With DFT (PBEsol), we obtain for ordered Cd0.8Mg0.2Se0.1S0.1Te0.8 (P1) a mean atomic volume of 32 Å^3/atom. With OFR2, we obtain for Hf3Mn2Ag (P4/mmm) (under 5 GPa pressure) a mean atomic volume of 16 Å^3/atom. With GFN1-xTB (tight binding), we obtain for In2PAs (Pm) (+1% biaxial strain in the (100) plane) a mean atomic volume of 28 Å^3/atom. Calculations on ordered CdSe0.8Te0.2 (Immm) with DFT (PBEsol) yield a mean atomic volume of 23 Å^3/atom. Calculations on ordered Rb0.5Li0.5HBrCl (C2) (C2 atomic arrangement with 44% mixed pairs) with hybrid DFT (HSE06) yield a mean atomic volume of 28 Å^3/atom. With TPSS, we obtain for GaAl3P3Bi (R3m) a mean atomic volume of 23 Å^3/atom. With DFT (PBEsol), we obtain for americium(III) iodide (AmI3) (P63/m) a mean atomic volume of 36 Å^3/atom. In experiments on Ba2SnO4 (I4/mmm) at ambient pressure, the volume is 16.17 Å³/atom (diffraction). Calculations on Ruddlesden-Popper dibarium stannate (under 3 GPa pressure) with hybrid DFT (HSE06) yield a mean atomic volume of 16 Å^3/atom.